{"compound": "CdHgZn2S4 (cadmium mercury zinc sulfide)", "space_group": "Cm", "method": "AM05", "cell volume per atom [Å^3/atom]": 23}
{"compound": "TiGeO4", "space_group": "F-43m", "system": "P = 3 GPa", "method": "B3PW91", "computed direct band gap [eV]": 6.657}
{"compound": "rutile TiO2", "method": "GGA-PBE", "ρ [g/cm³]": 4.144, "mean distance to the closest neighbouring atom [Å]": 1.959, "lattice parameter a [Å]": 4.646, "unit cell dimension c [Å]": 2.965, "shortest interatomic distance involving Ti [Å]": 1.959, "measured": "density 4.17 g/cm³ (rutile), a = 4.59, c = 2.96 Å (powder, X-ray diffraction)"}
{"compound": "InAlN2 (indium aluminum nitride)", "space_group": "P-4m2", "system": "in the GaAlN2 lattice", "method": "GGA-PBEsol", "directionally averaged hole effective mass (harmonic mean) [m₀]": 0.462, "arithmetic mean of the Voigt and Reuss shear moduli [GPa]": 59.93, "Hill Young's modulus E_H [GPa]": 168.8, "stiffness matrix element C11 [GPa]": 440.0, "stiffness matrix element C12 [GPa]": 201.9}
{"compound": "Ba2PbSnO6", "space_group": "Fm-3m", "method": "LDA", "cell volume per atom [Å^3/atom]": 14}
{"compound": "Pb3S2Se", "space_group": "I4/mmm", "method": "GGA-PBEsol", "E_form [eV/atom]": -0.5}
{"compound": "orthorhombic PbCl2", "method": "GGA-PBEsol", "static dielectric constant κ": 29, "measured": "static permittivity 33.5 (C23, at 5 MHz)"}
{"compound": "MgSnN2", "space_group": "P3m1", "method": "SevenNet-l3i5 (machine-learned potential)", "arithmetic mean of the Voigt and Reuss shear moduli [GPa]": 51.80, "Hill Young's modulus E_H [GPa]": 133.6, "stiffness matrix element C11 [GPa]": 189.7, "stiffness matrix element C12 [GPa]": 86.14, "stiffness matrix element C13 [GPa]": 57.79, "stiffness matrix element C33 [GPa]": 174.8}
{"compound": "InGa5Al2As8", "space_group": "Cm", "method": "GGA-PBEsol", "computed band-gap energy [eV]": 0.3}
{"compound": "TaS2 (tantalum sulfide)", "system": "atomically thin sheet, in the TaSe2 lattice", "method": "GGA-PBEsol", "mean distance to the closest neighbouring atom [Å]": 2.479, "geometric thickness (center to center of the outermost atoms) [Å]": 2.976, "average S-site bond length (3 nearest neighbors) [Å]": 2.479}
{"compound": "RbCuMnS2", "space_group": "I-4m2", "system": "-3% biaxial strain in the (001) plane", "method": "CHGNet 0.3.0 (machine-learned potential)", "strain energy [meV atom⁻¹]": 3.222, "average in-plane stress (σ_xx + σ_yy)/2 (tensile > 0) [GPa]": -0.762}
{"compound": "Ir-Ni-Cu compound IrNi2Cu2", "space_group": "I4/mmm", "method": "PET-OMat-S (machine-learned potential)", "bulk elastic modulus [GPa]": 193}
{"compound": "MnFeP2Te6", "system": "sheet", "method": "GGA-PBE", "remark": "doubtful", "net magnetic moment μ [μB/atom]": 0.3}
{"compound": "CsPbCl2Br perovskite", "space_group": "P4/mmm", "system": "ε_[100] = -1%, uniaxial", "method": "GGA-PBE", "cell volume per atom [Å^3/atom]": 40}
{"compound": "Ge2Si4C", "space_group": "Cm", "system": "-1% (010) biaxial strain", "method": "LDA", "lattice parameter a [Å]": 12.01, "length of lattice vector b [Å]": 3.652, "unit cell dimension c [Å]": 10.80, "ρ [g/cm³]": 3.797, "mean distance to the closest neighbouring atom [Å]": 2.100, "distance from germanium to the closest atom in its first coordination shell [Å]": 1.970}
{"compound": "BaSrSb4O12", "space_group": "P2/m", "system": "ε_[100] = +1.5%, uniaxial", "method": "GGA-PBEsol", "lattice parameter a [Å]": 5.403, "length of lattice vector b [Å]": 9.163, "unit cell dimension c [Å]": 5.570, "ρ [g/cm³]": 5.443, "mean distance to the closest neighbouring atom [Å]": 2.076, "distance from antimony to the closest atom in its first coordination shell [Å]": 1.997}
{"compound": "AgIn4AuSn4", "space_group": "C2", "system": "+2.4% biaxial strain in the (010) plane", "method": "MS2", "remark": "doubtful", "density of states within about 0.2 eV of the Fermi energy [states/eV per atom]": 0.524}
{"compound": "rock-salt VC", "space_group": "Fm-3m", "method": "GFN1-xTB (tight binding)", "cell volume per atom [Å^3/atom]": 9, "measured": "volume 9.14 Å³/atom (diffraction)"}
{"compound": "NaO4I", "space_group": "I4_1/a", "system": "ε_[110] = +2.4%, uniaxial", "method": "LDA", "frequency of the lowest Γ-point optical mode (negative values denote imaginary frequencies) [cm^-1]": 95.31}
{"compound": "Al2NP", "space_group": "P3m1", "method": "GGA-PBE", "remark": "without LO-TO splitting", "top zone-centre optical mode [cm^-1]": 628}
{"compound": "AlBN2", "space_group": "P3m1", "method": "PET-MAD-S 1.6 (machine-learned potential)", "cell volume per atom [Å^3/atom]": 8}
{"compound": "Hg2SSe", "space_group": "P3m1", "method": "GGA-PBE", "remark": "without LO-TO splitting", "top zone-centre optical mode [cm^-1]": 227}
{"compound": "Si2N2O", "space_group": "Cmc2_1", "system": "ε_[100] = +2%, uniaxial", "method": "PET-MAD-S 1.6+D3(BJ) (machine-learned potential)", "cell volume per atom [Å^3/atom]": 12, "measured": "unstrained Si2N2O (Cmc21): volume 11.81 Å³/atom (diffraction)"}
{"compound": "Ni-Ag-Sn compound Ni3Ag3Sn2", "space_group": "P4mm", "system": "P = 10 GPa", "method": "GGA-PBE", "cell volume per atom [Å^3/atom]": 15}
{"compound": "Sr2BiTaO6 (strontium bismuth tantalum oxide)", "space_group": "R-3", "method": "SevenNet-0 (machine-learned potential)", "E_form [eV/atom]": -2.6}
{"compound": "GdGaSb2", "space_group": "P6/mmm", "method": "PBE+U", "cell volume per atom [Å^3/atom]": 26}
{"compound": "Li4Ag2ZnGe (lithium silver zinc germanide)", "space_group": "R3m", "system": "ε_[0001] = +1.5%, uniaxial", "method": "SevenNet-0 (machine-learned potential)", "strain energy [meV atom⁻¹]": 0.650, "longitudinal stress in uniaxial tension (+) or compression (−) [GPa]": 0.847}
{"compound": "CSi9", "space_group": "I-4", "method": "AM05", "remark": "doubtful: it includes the strain energy of another functional's geometry", "E_form [eV/atom]": 0.1}
{"compound": "MgCdZnO3", "space_group": "Cm", "method": "SCAN", "directionally averaged hole effective mass (harmonic mean) [m₀]": 0.675}
{"compound": "GdGa2AlO6 (gadolinium gallium aluminum oxide)", "space_group": "Cm", "method": "GGA-PBE", "remark": "doubtful", "directionally averaged hole effective mass (harmonic mean) [m₀]": 2.148}
{"compound": "C5SnN8", "space_group": "I-4", "system": "P = 3 GPa", "method": "GGA-PBE", "computed direct band gap [eV]": 1.325}
{"compound": "ScAl2B5N8", "space_group": "Cm", "method": "r²SCAN", "E_form [eV/atom]": -1.0}